Computed values

AlB2-type TaB2
functional: PET-MAD-S 1.6 (machine-learned potential)
bulk modulus: 250 GPa
experiment: bulk modulus = 336.3 GPa (AlB2-type hexagonal, powder, equation of state from high-pressure X-ray diffraction)

cubic GaN
functional: GFN1-xTB (tight binding)
shear modulus (Hill average): 54.47 GPa
Young's modulus (Hill average): 137.7 GPa
elastic constant C11: 147.4 GPa
elastic constant C12: 72.32 GPa
elastic constant C44: 69.88 GPa
Poisson's ratio (Hill average): 0.264
experiment: C11 = 285 GPa (4.7 K, picosecond acoustics); GaN (F-43m): Young's modulus = 293 GPa (film, Berkovich nanoindentation), C12 = 149 GPa (film, 515 nm, 295 K, surface Brillouin scattering), C44 = 157.7 GPa (film, 515 nm, 295 K, surface Brillouin scattering); GaN (P63mc): shear modulus = 118 GPa, Poisson's ratio = 0.23 (biaxial strain, survey of literature data, x-ray lattice strain)

alpha-MnTe (P6_3/mmc, hexagonal), +0.8% biaxial strain in the (0001) plane
functional: SevenNet-0 (machine-learned potential)
remark: doubtful: it relaxed to a cell whose proportions differ from the given one's by over 8%
energy relative to the unstrained cell: 0.901 meV/atom
mean in-plane stress, positive in tension: 0.788 GPa

Ni3Co3FeMn (P-4m2, tetragonal)
functional: SCAN
net magnetic moment: 1.7 μB/atom

Co2Mn2N (Cmmm, orthorhombic)
functional: r2SCAN
density of states within about 0.2 eV of the Fermi level: 0.659 states/eV per atom
spin polarisation near the Fermi level: -30.48 %
largest spin moment on one atom: 2.984 μB

InAlN2 (P2/m, monoclinic), P2/m order with 67% unlike pairs
functional: PBEsol+D3
theoretical band gap: 1.4 eV
experiment: Al0.5In0.5N (alloy, wurtzite, P63mc): optical gap = 2.56 eV (film, sputtered on sapphire, degenerate n-type 10^20-10^21 cm-3, Burstein-Moss shifted)

HfOsSi (P-62m)
functional: LDA
remark: doubtful: the average over energy may be far from the value at the Fermi level itself, and can even change the other way
density of states within about 0.2 eV of the Fermi level: 0.435 states/eV per atom

Al2NBr (P-6m2, hexagonal), on the lattice of Ga2NBr
functional: r2SCAN
theoretical band gap: 0.0 eV

Pb3F5Br (Cmc2_1, orthorhombic), at 4.5 GPa
functional: r2SCAN
lattice constant a: 4.177 Å
lattice constant b: 7.239 Å
lattice constant c: 21.02 Å
density: 8.322 g/cm³
mean distance to the nearest neighbour: 2.486 Å

AlYO3 (R32, rhombohedral)
functional: PBEsol
shear modulus (Hill average): 78.44 GPa
Young's modulus (Hill average): 205.8 GPa
elastic constant C11: 323.7 GPa
elastic constant C12: 154.6 GPa
elastic constant C13: 122.7 GPa

Ti2ZrN3 (P-3m1, trigonal), -1.5% uniaxial strain along [0001]
functional: rev-vdW-DF2
density of states within about 0.2 eV of the Fermi level: 0.362 states/eV per atom
energy relative to the unstrained cell: 2.490 meV/atom
uniaxial stress, positive in tension: -5.226 GPa

NiRuSi2 (P2_1, monoclinic), -0.8% uniaxial strain along [001]
functional: MACE-MPA-0+D3(BJ) (machine-learned potential)
volume: 12 Å³/atom

HfGeO4 (P-4m2, tetragonal), on the lattice of HfZrO4
functional: PBE
mean distance to the nearest neighbour: 2.007 Å
mean distance from the Ge site to its 4 nearest neighbours: 1.994 Å

Zn5S3Se2 (R3m), +2.4% uniaxial strain along [1-100], other dimensions held
functional: PET-OMat-S (machine-learned potential)
energy relative to the unstrained cell: 4.022 meV/atom
uniaxial stress, positive in tension: 2.447 GPa

cubic TaBiBa2O6 (Fm-3m, cubic), +1.6% biaxial strain in the (001) plane
functional: PET-OMAD-S (machine-learned potential)
energy relative to the unstrained cell: 7.094 meV/atom
mean in-plane stress, positive in tension: 4.336 GPa

RuPd2NiGe4 (Pm)
functional: PBEsol
mean distance from the Ru site to its 10 nearest neighbours: 2.702 Å

SnSiO4 (R-3m, rhombohedral)
functional: r2SCAN
volume: 22 Å³/atom

GaCoCr2 (Fm-3m, cubic)
functional: WC
net magnetic moment: 1.4 μB/atom

Pb3MgO4 (I4mm, tetragonal), +2.25% biaxial strain in the (001) plane
functional: rev-vdW-DF2
theoretical band gap: 2.0 eV

GeTe, 2D sheet, -1% biaxial strain in its plane
functional: PBEsol
electron affinity: 3.5 eV

InGaAl2O6 (R3), at 5 GPa
functional: PBEsol
lattice constant a: 4.974 Å
lattice constant c: 13.43 Å
density: 5.788 g/cm³
mean distance to the nearest neighbour: 1.899 Å
shortest distance from O to its first shell of neighbours: 1.855 Å
longest distance from O to its first shell of neighbours: 2.107 Å

GaInPSb (Pmm2), +1% biaxial strain in the (001) plane
functional: PET-OMAD-S (machine-learned potential)
volume: 27 Å³/atom

WTa2N3 (P3, trigonal)
functional: MACE-MPA-0 (machine-learned potential)
bulk modulus: 290 GPa

Hg3Li (P6_3/mmc, hexagonal)
functional: WC
density of states within about 0.2 eV of the Fermi level: 0.296 states/eV per atom

MgO (P4_2/mnm, tetragonal)
functional: PBEsol
volume: 12 Å³/atom
experiment: MgO (Fm-3m): volume = 9.35 Å³/atom (300 K, diffraction)

spinel CdGa2O4 (Fd-3m), +0.5% biaxial strain in the (001) plane
functional: GFN1-xTB (tight binding)
energy relative to the unstrained cell: 0.145 meV/atom
mean in-plane stress, positive in tension: 0.363 GPa

Ga4P3As (P-4m2, tetragonal)
functional: PBEsol
remark: without LO-TO splitting
highest zone-center phonon frequency: 381 cm-1

cubic antiperovskite Na3OCl, on the lattice of Na3OBr
functional: PBE+D3
mean electron effective mass: 0.36 m_e

Ti2SrBaO6 (Fm-3m, cubic), -1.5% uniaxial strain along [111]
functional: rigid-ion Morse (force field)
energy relative to the unstrained cell: 2.725 meV/atom
uniaxial stress, positive in tension: -4.683 GPa

GaScCu2O4 (P312, trigonal)
functional: MACE-MPA-0 (machine-learned potential)
formation energy: -2.0 eV/atom

Mn11W6B5 (C2/m, monoclinic)
functional: PBE
largest spin moment on one atom: 2.090 μB

MoSnS4 (P-6m2, hexagonal), -2% biaxial strain in the (0001) plane
functional: PBE+D3(BJ)
strain normal to the (0001) plane: 0.699 %